Nb3Au (Pm-3n) was studied in r2SCAN+rVV10, corrected for spin-orbit coupling, where its ΔH_f equals -0.17 eV/atom.

K3CdB5O10 (P21/c) was studied in revPBE (remark: it relaxed far from the starting structure), where its ΔH_f equals -2.14 eV/atom.

hcp Tm (P63/mmc) was studied in DFT (PBEsol), where its C33 equals 97.3 GPa, its C44 equals 31.8 GPa and its C66 equals 32.5 GPa. Experimentally, it has a C33 of 81.5 GPa (ultrasonic velocities at room temperature) and a C44 of 28.2 GPa (ultrasonic velocities at room temperature).

Within DFT (r2SCAN), Hf3Si2 (P4/mbm) is found to have a cell parameter a of 6.997 angstrom and a c of 3.659 angstrom. Experiment gives it a = 6.982 Å (powder, Debye-Scherrer X-ray diffraction).